## chalcopyrite MgSnAs2
HSE06 results
theoretical least direct gap: 1.29 eV

## monoclinic germanium monoxide (GeO) [P21/c]
vdW-DF3-opt2 results
volume: 16.1 Å³/atom

## rhombohedral ordered Sr0.5Ca0.5O [R-3m]
r2SCAN results
volume: 15.4 Å³/atom

## GaN: GaN with 1 C, 1 Ga and 1 O added, and 2 N removed, in charge state +1, structure b491dc
Our DFT code (PBEsol) results
energy from the start: 2.49 eV

## Pt/BaZrO3 stack at a strain of −2% with BO2 termination, Ti in the oxide's near-surface region and Ru inserted between metal and oxide
PBEsol slabs in finite fields results
dead layer: 0.535 Å of SiO₂
capacitor's equivalent oxide thickness: 1.50 Å

## cubic PbSb2F12 [Pa-3]
r²SCAN+rVV10 results
hole self-trapping energy: 1.55 eV
depth of the self-trapped hole's level: 4.44 eV

## orthorhombic YRhGa [Pnma]
PBE results
volume: 19.2 Å³/atom

## rhombohedral Mg2PtTe [R-3m]
r²SCAN+rVV10 results
magnetic moment: 0.00 μB/atom

## calcium in Ga19In17N36 of thickness 6 nm
HSE06 with charge correction, with the valence edge from PBE+U shifted to HSE06 results
level above the valence edge: 0.5151 eV

## Fe2P [P-62m]
r2SCAN results
volume: 10.9 Å³/atom
observed: volume = 10.77 Å³/atom (diffraction)

## trigonal BaAg2S2 [P-3m1]
HSE06 results
theoretical band gap: 1.96 eV

## marcasite ruthenium diphosphide
r²SCAN+rVV10 results
theoretical band gap: 0.62 eV
observed: optical gap = 1.0 eV (298 K, approximate, sintered sample, diffuse reflectance)

## DyScS3 [Pnma], (100) surface
r2SCAN results
surface energy: 0.86 J/m2

## orthorhombic TbCoGe3 [Cmmm]
r2SCAN results
remark: 4f moments left out
magnetic moment: 0.00 μB/atom

## SnSe-based alloy (SnS fraction: 35%, dopant: Na, doping level: 10^17/cm³, growth temp.: 360 °C, anion share: 1)
VASP (PBEsol with hybrid band edges) results
remark: an upper limit
log10 of the compensating charge per cm³: 12

## fcc nickel hydride(311), spin polarisation off
r2SCAN results
work function: 4.81 eV

## triclinic bismuth octaborate (Bi2B8O15) [P-1]
r2SCAN results
volume: 12.0 Å³/atom
observed: volume = 12.05 Å³/atom (293 K, diffraction)

## sodium-doped SnS with a dopant concentration of 10^19.95 cm⁻³, grown at 700 °C and anion share 1
Our DFT code (r²SCAN) results
remark: in holes, at the solubility limit
log10 of the doping limit per cm³: 20.74

## hexagonal Tb2Cu2Te(0001) [P-6m2]
RPBE results
adsorption energy of N by RPBE: -1.49 eV

## hexagonal LaPt2B [P6222]
r2SCAN results
volume: 17.8 Å³/atom
observed: volume = 17.38 Å³/atom (diffraction)

## hole in corundum-structured Ga2O3 under strains of −2.5% and −2%
Our DFT code (PBEsol with a tuned U) results
self-trapping energy: 0.394 eV
hopping barrier: 0.367 eV
optical depth: 1.96 eV

## CaLa2S3F2 [I4/mmm]
r2SCAN results
density: 4.57 g/cm³
cohesive energy: 5.72 eV/atom

## orthorhombic lithium zinc vanadate (LiZnVO4) [Cmcm]
r2SCAN results
volume: 10.7 Å³/atom

## trigonal palladium dioxide (PdO2) [P-3m1], (0001) facet
HSE06, with the vacuum from r²SCAN+rVV10 results
ionisation energy by HSE06: 8.78 eV
electron affinity by HSE06: 6.35 eV